First-principles data

Q: What does PBE+D3 give for an atomically thin sheet of ordered Al0.75Ga0.25Te0.5Se0.25S0.25 (remark: doubtful: it includes the strain energy of another functional's geometry)?
A: The mixing energy relative to isostructural Ga4Te2SeS and Al4Te2SeS sheets is -12.39 meV/atom.

Q: What does DFT (LDA) give for WMo2C3 (P-6m2, hexagonal)?
A: The C33 is 953.8 GPa and the C44 is 298.4 GPa.

Task: estimate the SevenNet-l3i5+D3(BJ) (machine-learned potential) result for ordered Mg0.75Zn0.25F2 (Immm, orthorhombic).
Answer: S-wave velocity of the polycrystalline material 3.603 km s⁻¹ and θD from the mean sound velocity 533.6 K

Measurements on PtIn2 (Fm-3m) find a volume of 21.48 Å³/atom (diffraction).
Q: What does SevenNet-l3i5 (machine-learned potential) give for PtIn2 (Fm-3m, cubic)?
A: The cell volume per atom is 22.7 Å³/atom.

Task: estimate the DFT-PBEsol result for substitutional zinc on the gallium site (Zn_Ga) in GaAlNAs (P3m1, trigonal) (25% Zn doping).
Answer: density of states within about 0.4 eV of the Fermi energy 0.137 states/eV per atom

Q: What does DFT-PBE give for PtAl (P4/mmm, tetragonal)?
A: The cell volume per atom is 14.8 Å³/atom.

Q: What does DFT-PBE give for NbMo5 (100) (P2/m, monoclinic) (11.0 Å slab)?
A: The surface energy per unit area is 3.07 J m⁻².

Task: estimate the DFT-PBE result for the (10-10) surface of HfRhGa (P-62m) (18.8 Å film).
Answer: density of states within about 0.2 eV of the Fermi energy 0.632 states/eV per atom

Q: What does optB86b-vdW give for ordered GeS0.5Se0.5 (P21/m, monoclinic) (remark: doubtful)?
A: The effective mass of electrons is 0.27 m_e.

Task: estimate the hybrid DFT (HSE06) result for a (110) film of InAs (about 11 Å thick, with P for the outermost As).
Answer: VBM depth below vacuum 5.39 eV

Q: What does PBE+D3(BJ) give for substitutional tin on the bismuth site (Sn_Bi) in BiVS4 (P-6m2, hexagonal) (1 out of 4)?
A: The substitutional energy is -0.96 eV.

Q: What does DFT-PBEsol give for the (11-20) surface of CdMnSe2 (R3m) (4.3 Å film)?
A: The maximum local spin moment is 4.251 μ_B.

Task: estimate the DFT-PBEsol result for substitutional antimony on the tin site (Sb_Sn) (next to 3 Ge and 1 Si) in ordered Sn0.25Ge0.625Si0.125 (P3m1, trigonal) (1 out of 8).
Answer: substitutional energy 0.42 eV

Q: What does PET-MAD-S 1.6+D3(BJ) (machine-learned potential) give for ZrSn3Se2S6 (C2/m)?
A: The G_VRH is 19.19 GPa, the modulus of elasticity (Hill average) is 48.90 GPa, the max. Γ phonon freq. (computed cell) is 342.1 cm^-1, the alloy formation enthalpy from the P-3m1 parent compounds ZrSn3Se8 and ZrSn3S8 is 3.619 meV/atom and the polycrystalline Poisson's ratio ν (Hill average) is 0.274.

Q: What does DFT-PBE give for a neutral Bi vacancy (6-fold site) in Rb2Bi3 (Fmmm) (30-atom cell, Bi-rich)?
A: The E_form is 1.03 eV.

Q: What does DFT-PBEsol give for the neutral platinum vacancy (V_Pt) in Ti4PdPt3Ge4 (P-43m, cubic) (pure-element reservoirs, 24-atom supercell)?
A: The E_form is 3.15 eV.

Q: What does DFT-PBE give for monoclinic HfO2 (010) (5.2 Å slab)?
A: The average nearest-neighbor distance ⟨dNN⟩ is 1.981 Å, the distance between the top and bottom atomic planes of the slab is 4.149 Å and the shortest interatomic distance d_min is 1.935 Å.

Task: estimate the EAM (force field) result for L12 Fe3Ni (111) (Pm-3m, cubic) (6.0 Å slab).
Answer: surface energy per unit area 1.40 J m⁻²

Q: What does MS2 give for the (110) surface of TiPdSi2 (Pmc21) (8.8 Å film) (remark: doubtful: it includes the strain energy of another functional's geometry)?
A: The surface energy per unit area is 1.13 J m⁻².

Task: estimate the DFT-PBEsol result for the neutral silicon vacancy (V_Si) in D03 Mn3Si (32-atom host supercell) (remark: doubtful).
Answer: density of states within about 0.4 eV of the Fermi energy 0.922 states/eV per atom, spin polarisation near the Fermi level 72.53 %, total magnetization of the cell 4.269 μ_B and maximum local spin moment 2.467 μ_B

Q: What does AM05 give for SnPb3Se4 (Pm-3m)?
A: The cell volume per atom is 28.2 Å³/atom.

Experiment gives bulk C (diamond, Fd-3m) a smallest direct gap of 7.3 eV (298 K).
Q: What does r2SCAN+D3(BJ) give for the (0001) surface of lonsdaleite (C) (P63/mmc) (12.5 Å film, hydrogen-capped)?
A: The calculated smallest direct gap is 2.789 eV.

Task: estimate the DFT-PBE result for SnGe2SeTe2 (11-20) (P3m1, trigonal) (8.4 Å slab).
Answer: CBM depth below vacuum 4.06 eV

Measurements on ZrTi2O (Cmmm) find a = 4.838, b = 8.147, c = 6.107 Å (diffraction, on the paper's own axes).
Q: What does DFT-PBE give for ZrTi2O (Cmmm)?
A: The a is 4.931 Å, the unit cell dimension b is 8.116 Å and the length of lattice vector c is 6.068 Å.